Computed values

Y₃Ag₄InTe₈ in C2/m by M05 -> computed band gap 1.24 eV
Cd₂Hg₂ZnS₅ in R3m by r2SCAN+rVV10 -> volume 24.1 Å³ per atom
MoAg₂ in R3̄m by hybrid DFT (HSE06) -> lowest optical phonon at the zone centre (negative if imaginary) 57.22 cm⁻¹
Au₅Tl in Cmmm by hybrid DFT (HSE06) -> computed band gap 0.00 eV
RbTaSI2Cl2 in C2 by DFT (r2SCAN) -> elastic Debye temperature 100.6 K
YSc₂AlInN₅ in Cm by DFT (r2SCAN) -> density 5.521 g/cm³, mean distance to the nearest neighbour 2.167 Å, lattice constant a 10.64 Å, lattice constant b 3.219 Å, lattice constant c 7.864 Å, β of the conventional cell 119.3 °
VMoP₂ in Pmm2, 3 + 3 superlattice by DFT (r2SCAN) -> density 6.261 g/cm³, mean distance to the nearest neighbour 2.406 Å, lattice constant a 3.151 Å, lattice constant b 9.547 Å, lattice constant c 5.523 Å, mean distance from Mo to its 6 nearest neighbours 2.447 Å
InAl₃N₂As₂ in Cm by MACE-MPA-0 (machine-learned potential) (remark: doubtful: it relaxed to a cell whose proportions differ from the given one's by over 8%; without LO-TO splitting) -> top optical phonon 502 cm⁻¹
Co₂PdPt₅ in I4/mmm, +1.2% uniaxial strain along [001] by r2SCAN+rVV10 -> volume 14.3 Å³ per atom
ordered PtS₁.₅Te₀.₅ in P3m1 by rVV10 -> volume 20.7 Å³ per atom
Mg₂ZrO₄ in C2/m by TM -> energy of formation -3.02 eV per atom
Li₂ThSnSe₄ in P2/m, -2% biaxial strain in the (001) plane by PET-OMat-S+D3(BJ) (machine-learned potential) -> energy relative to the unstrained cell 4.945 meV/atom, mean in-plane stress, positive in tension -1.707 GPa
ordered GaTe₀.₅S₀.₅ in R3m by rev-vdW-DF2 -> energy of formation -0.47 eV per atom
rhombohedral GaF₃ by DFT (LDA) -> energy of formation -2.82 eV per atom [experiment: formation enthalpy = -1175 kJ/mol]
eta-AuSn₄ in Ccce, -1.6% uniaxial strain along [001] by r2SCAN+SOC -> density of states within about 0.2 eV of the Fermi level 0.415 states/eV per atom, energy relative to the unstrained cell 1.458 meV/atom, uniaxial stress, positive in tension -1.173 GPa
Ti2AgPdGa2 in P-6m2, at 12 GPa by DFT (LDA) -> density of states within about 0.2 eV of the Fermi level 0.692 states/eV per atom
Cu2SiS3 in Cmc21 by SevenNet-l3i5 (machine-learned potential) -> volume 17.8 Å³ per atom
rock-salt CaO in Fm-3m, +1.6% biaxial strain in the (111) plane, other dimensions held by r2SCAN+D3(BJ)-ATM -> computed band gap 4.17 eV [experiment: unstrained CaO (Fm-3m): band gap = 7.0 eV]
BeLi₂SnS₄ in I4̄ by DFT (PBEsol) -> energy of formation -0.98 eV per atom
ZrPt2S3Se3 in Cm by r2SCAN+D3(BJ) -> lowest optical phonon at the zone centre (negative if imaginary) 26.70 cm⁻¹
SrGeN₂ in I4̄2d by DFT (PBEsol) -> volume 14.2 Å³ per atom
Ca₂C₃ in C2/m by DFT (PBEsol) -> bulk modulus 86 GPa [experiment: bulk modulus = 84 GPa (monoclinic C2/m, synchrotron powder XRD on decompression)]
PbMgBiH in P4/nmm by vdW-DF3-opt1 -> energy of formation 0.05 eV per atom
MgCd₂BeTe₄ in Pm by DFT (r2SCAN) -> mean electron mass 0.15 electron masses